{"compound": "wurtzite GaN doped with 16.7% Sc on the cation sites", "system": "stress-free, one quasi-random Ga40Sc8N48 cell", "method": "DFT-LDA", "lattice constant a [Å]": 3.208, "lattice constant c [Å]": 5.156}
{"compound": "rock salt-type GaN:Zn,Ti (8.33% Zn, 8.33% Ti, relative to all cations)", "system": "stress-free, one quasi-random Ga40Zn4Ti4N48 cell", "method": "GGA-PBEsol", "remark": "not checked against measurements", "lattice constant a [Å]": 4.233}
{"compound": "cadmium-doped ZnO, rocksalt phase, doping level 4.17% of cation sites", "system": "stress-free, one quasi-random Zn46Cd2O48 cell", "method": "GGA-PBEsol", "remark": "not checked against measurements", "lattice constant a [Å]": 4.285}
{"compound": "w-ZnO with 4.17% S on the anion sublattice", "system": "stress-free, Zn48O46S2 cell", "method": "GGA-PBEsol", "remark": "not checked against measurements", "lattice constant a [Å]": 3.250, "lattice constant c [Å]": 5.251}
{"compound": "bulk NiAs-type MoN", "system": "stress-free", "method": "r2SCAN+rVV10", "remark": "not checked against measurements", "lattice constant a [Å]": 2.852, "lattice constant c [Å]": 5.681}
{"compound": "intermetallic SrBi3", "space_group": "Pm-3m", "method": "RPBE", "remark": "without dispersion, so weakly bound layers or chains may lie too far apart", "lattice constant a [Å]": 5.139, "experiment": "a = 5.05 Å (fast-scan powder XRD)"}
{"compound": "wurtzite GaN doped with 16.7% Lu on the cation sites", "system": "(0001) film at +1% biaxial strain, one quasi-random Ga40Lu8N48 cell", "method": "GGA-PBEsol", "remark": "not checked against measurements", "lattice constant a [Å]": 3.301, "lattice constant c [Å]": 5.197}
{"compound": "nickel beryllide", "space_group": "Pm-3m", "method": "RPBE", "remark": "the lattice has imaginary phonons at 295 K in one or more functionals", "lattice constant a [Å]": 2.6335, "experiment": "a = 2.616 Å (CsCl type)"}